compound & symmetry & case & theory & result & observed \\
\hline
Sc2SnHfO6 & R-3 & at 3 GPa & DFT-PBEsol & conduction-band effective mass 0.88 mₑ & - \\
ordered Mg0.2Zn0.8S & R3m, #160 & +3% equibiaxial strain in (0001), other strain components zero & PET-OMAD-S+D3(BJ) (machine-learned potential) & energy difference ΔE with respect to the unstrained lattice 18.28 meV per atom; mean in-plane stress σ∥ (positive = tensile) 4.744 GPa & - \\
VTi3Si2Ge2 & Pm, #6 & - & SevenNet-0 (machine-learned potential) & atomic volume 15.0 A^3/atom & - \\
HgO & F-43m & - & DFT (r2SCAN) & atomic volume 18.0 A^3/atom & HgO (Imm2): volume 16.13 Å³/atom (diffraction) \\